r²SCAN run on Zr8O2N3 in C2/m finished: cell volume per atom = 15 Å³ per atom
r²SCAN+rVV10 run on Sr2Sb in I4/mmm finished: cell volume per atom = 37 Å³ per atom; vs expt.: volume 36.29 Å³/atom (diffraction)
r²SCAN run on Li2HgSnTe4 in I-42m finished: cell volume per atom = 33 Å³ per atom
r²SCAN run on VW7 in R-3m finished: cell volume per atom = 16 Å³ per atom
r²SCAN run on HfNb5 in Cmmm finished: cell volume per atom = 19 Å³ per atom
r²SCAN run on K2NdP5O15 in Cc finished: cell volume per atom = 14 Å³ per atom
r²SCAN+rVV10 run on Ag3GeTe4 in I-42m finished: cell volume per atom = 31 Å³ per atom
r²SCAN+rVV10 run on PrRhIn4 in Cmcm finished: cell volume per atom = 23 Å³ per atom